monoclinic Mg2Sc2MoWO8 in C2/m, No. 12 by r2SCAN+D3(BJ)-ATM (remark: not the ground state) => total magnetic moment per atom 0.00 μ_B/atom
tetragonal Cd3Hg2S5 in I-4m2, No. 119 by HSE03+SOC => calculated minimum direct energy gap 1.168 eV
rhombohedral ScNaTe2 in R3m, No. 160 by HSE06 => calculated bandgap energy 1.61 eV; vs observed: ScNaTe2 (R-3m): band gap = 1.2 eV (powder, optical absorption)
orthorhombic Hf3SeS in Cmcm, No. 63 by PET-OMat-S (machine-learned potential) (remark: without LO-TO splitting) => maximum zone-center phonon frequency (no LO-TO splitting) 271 cm-1
tetragonal W2NbB2 in P4/mbm, No. 127 by PBEsol => density of states N(E) averaged over approximately E_F ± 0.2 eV 0.506 states/eV per atom, shear modulus (VRH average) 187.0 GPa, Young's modulus (Voigt–Reuss–Hill average) 468.2 GPa, stiffness matrix element C11 585.3 GPa, stiffness matrix element C12 156.4 GPa, stiffness matrix element C13 199.4 GPa
monoclinic Sn2HfSiO8 in C2/m, No. 12 by PBEsol => volume 11.0 Å³ per atom
rhombohedral NaAg2TlCl6 in R3, No. 146 by PBEsol => shear modulus (VRH average) 6.64 GPa, Young's modulus (Voigt–Reuss–Hill average) 18.71 GPa, stiffness matrix element C11 46.38 GPa, stiffness matrix element C12 33.33 GPa, stiffness matrix element C13 27.85 GPa
TiO in P-62m, +4.5% biaxial strain in the (0001) plane, other dimensions held by MN15-L => density of states N(E) averaged over approximately E_F ± 0.2 eV 0.118 states/eV per atom
tetragonal HfV3P2 in I4mm, No. 107, -0.75% biaxial strain in the (110) plane by HISS => calculated bandgap energy 0.00 eV
CuCN2 in P21/c by r2SCAN+rVV10 => volume 10.0 Å³ per atom; vs observed: CuCN2 (Cmcm): volume = 10.86 Å³/atom (diffraction)
orthorhombic MgCdSeTe in I2_12_12_1, No. 24 by optPBE-vdW => volume 31.8 Å³ per atom
monoclinic InGaAl2N4 in C2/m, No. 12, at 2.5 GPa by HSE06 => calculated minimum direct energy gap 3.555 eV
cubic calcium metasilicate perovskite, +1.5% biaxial strain in the (110) plane by rigid-ion Morse (force field) => volume 9.9 Å³ per atom; vs observed: unstrained CaSiO3 (P-1): volume = 13.36 Å³/atom (diffraction)
monoclinic Au2SiSe3 in Cc, No. 9 by HSE06 => average of the 4 shortest interatomic distances from the Au site 2.682 Å
tetragonal Y2ZrN3 in I4/mmm, No. 139 by r2SCAN => density of states N(E) averaged over approximately E_F ± 0.2 eV 0.181 states/eV per atom, shear modulus (VRH average) 144.3 GPa, Young's modulus (Voigt–Reuss–Hill average) 346.7 GPa, stiffness matrix element C11 378.6 GPa, stiffness matrix element C12 112.0 GPa, stiffness matrix element C13 89.59 GPa
Mg2GeO4 in Fd-3m, +3.6% uniaxial strain along [001], other dimensions held by PBEsol => energy difference ΔE with respect to the unstrained lattice 10.11 meV/atom, uniaxial stress σ (positive in tension) 9.054 GPa